Calculated properties

Within MACE-MPA-0 (machine-learned potential), GeSe2 (space group Pbcn, No. 60) is found to have an average volume per atom of 25.5 A^3/atom.

Cs2MnCl4 (space group I4/mmm) was studied in r²SCAN (remark: not the ground state), where its Debye temperature (elastic) equals 164.9 K.

TaPbSe2 (space group P63/mmc) was studied in HSE06, where its average volume per atom equals 24.2 A^3/atom. Measurements on TaPbSe2 (P-6m2) find a volume of 23.96 Å³/atom (diffraction).

Al8As3PSb4 (space group C2, No. 5) was studied in mBJ+SOC, where its hole eff. mass (directional harmonic avg.) equals 0.300 m_e.

MoO6W (space group Cmmm, No. 65) was studied in r²SCAN, where its conduction-band effective mass equals 0.25 m_e.

LiOTl (space group P6_3mc, No. 186) was studied in r2SCAN+D3(BJ), where its enthalpy of formation equals -1.24 eV per atom.

Au2Bi2NaRb3 (space group Pm, No. 6) was studied in r²SCAN (remark: doubtful), where its hole eff. mass (directional harmonic avg.) equals 1.478 m_e.

Within TASK, AsAuO2V4 (space group P-6m2, No. 187) (on the lattice of Ti4AuAsO2) is found to have an electronic density of states near the Fermi level (within about 0.2 eV) of 1.089 states/eV per atom.